DFT (PBEsol) predicts that ZnNiP (I4/mmm) has a C33 of 299.7 GPa, a C44 of 60.98 GPa, a direction-averaged Drude plasma frequency of 4.376 eV, a basal-plane Drude plasma energy ħω_p of 4.974 eV, an intraband plasma frequency ωp (E ∥ c) of 2.822 eV and a directionally averaged resistivity–mean free path product of 16.56 10⁻¹⁶ Ω m². SG4 gives Al3PAs2 (I-4m2) (-1% biaxial strain in the (001) plane) an elastic strain energy of 1.611 meV per atom and a mean in-plane stress σ∥ (positive = tensile) of -1.152 GPa. PET-OMat-S+D3(BJ) (machine-learned potential) predicts that BaCaPBr (R3m) has a volume per atom of 31.2 Å³/atom. rVV10 predicts that As₄S₃O (P1) (remark: without LO-TO splitting) has a highest phonon wavenumber at q = 0 (without LO–TO splitting) of 470 cm⁻¹. DFT (r2SCAN) predicts that TiV₄W (F4̄3m) has a N(E) within ~0.2 eV of EF of 1.602 states/eV per atom, a direction-averaged Drude plasma frequency of 2.981 eV and a directionally averaged resistivity–mean free path product of 10.49 10⁻¹⁶ Ω m². PET-MAD-S 1.6+D3(BJ) (machine-learned potential) predicts that rubidium hexafluorotantalate (Fm3̄m) (ε_[111] = +1%, uniaxial) has an elastic strain energy of 0.094 meV per atom and a uniaxial normal stress (compression negative) of 0.130 GPa. DFT (PBEsol) gives LaPt₄Pd (F4̄3m) a bulk resistivity at room temperature of 27.2 uOhm cm. hybrid DFT (HSE06) predicts that CaNb2O6 (C2/m) (-0.5% biaxial strain in the (001) plane) has a volume per atom of 13.7 Å³/atom. In the lab, unstrained CaNb2O6 (Pbcn) shows a volume of 12.41 Å³/atom (diffraction). r²SCAN+rVV10 gives FrMnBr₃ (P6₃/mmc) (remark: not the ground state) a formation energy per atom of -1.80 eV atom⁻¹. hybrid DFT (HSE06) gives Y2Ir2Ag (Immm) a theoretical energy gap of 0.00 eV. DFT (r2SCAN) gives AgCuIn₂Se₄ (I4̄) (strained +4.5% in shear between [001] and [100]) (remark: doubtful: the gap is so narrow that the bands may be crossed or inverted) a theoretical Eg (direct) of 0.074 eV. As measured, AgCuIn2Se4 (alloy, I-42d) has a band gap of 1.09 eV (film, 300 K, optical transmission). DFT (r2SCAN) gives Ag₂GeS₃ (Cc) (-0.5% isotropic strain within the (010) plane) (remark: without LO-TO splitting) a highest phonon wavenumber at q = 0 (without LO–TO splitting) of 416 cm⁻¹. DFT (r2SCAN) gives NbTi₃Sb₂P₂ (P3m1) (remark: without LO-TO splitting) a highest phonon wavenumber at q = 0 (without LO–TO splitting) of 413 cm⁻¹. DFT (r2SCAN) predicts that Cu3Nb2O8 (P-1) (remark: not the ground state) has an a-axis length of 5.184 Å, a lattice parameter b of 5.468 Å, a cell parameter along the c axis of 6.038 Å, a theoretical density of 5.592 g/cc and an average nearest-neighbor distance ⟨dNN⟩ of 1.902 Å. In experiments on it, a = 5.183, b = 5.486, c = 6.014 Å (triclinic, Cu3NbTaO8 type, 300 K, single crystal X-ray diffraction, on the paper's own axes). DFT (r2SCAN) gives CaMg₂AsP (P3m1) (superlattice period 1 + 1) a hole effective mass (harmonic mean over directions) of 0.351 m_e and a maximum phonon frequency at Γ (simulation cell) of 311.9 cm⁻¹. DD-r²SCANH gives GaAl₂P₃ (I4̄m2) (+2% isotropic strain within the (001) plane) a theoretical Eg (direct) of 2.420 eV. PET-MAD-S 1.6 (machine-learned potential) gives YPt₂Al (R3̄m) a C44 of 39.23 GPa, a VRH Poisson's ratio of 0.321, a longitudinal sound velocity vl (polycrystalline) of 4.022 km s⁻¹, a speed of sound (shear waves, polycrystal) of 2.064 km s⁻¹ and a Debye temperature (elastic) of 257.7 K. hybrid DFT (HSE06) gives NiZnTe (F-43m) (remark: without LO-TO splitting) a highest phonon wavenumber at q = 0 (without LO–TO splitting) of 159 cm⁻¹. DFT (PBEsol) predicts that Cd₂Zn₃STe₄ (R3m) has a C33 of 92.17 GPa, a C44 of 16.57 GPa, a VRH Poisson's ratio of 0.330, a longitudinal sound velocity vl (polycrystalline) of 3.587 km s⁻¹, a speed of sound (shear waves, polycrystal) of 1.807 km s⁻¹ and a Debye temperature (elastic) of 197.5 K. DFT (PBEsol) gives GaSc₄N₅ (I4̄) an average electron effective mass of 1.87 m_e. mBEEF gives Hf₂PdSb₃ (P4̄m2) a formation energy per atom of -0.55 eV atom⁻¹. DFT (r2SCAN) gives K2NiF4-type dicalcium silicate (ε_[110] = +0.8%, uniaxial) (remark: without LO-TO splitting) a highest phonon wavenumber at q = 0 (without LO–TO splitting) of 732 cm⁻¹. DFT (PBEsol) predicts that Na₂AgTlBr₂Cl₄ (P1) has a volume per atom of 26.1 Å³/atom. hybrid DFT (HSE06) gives Ba₂AgAuO₄ (C2/m) a theoretical energy gap of 2.14 eV.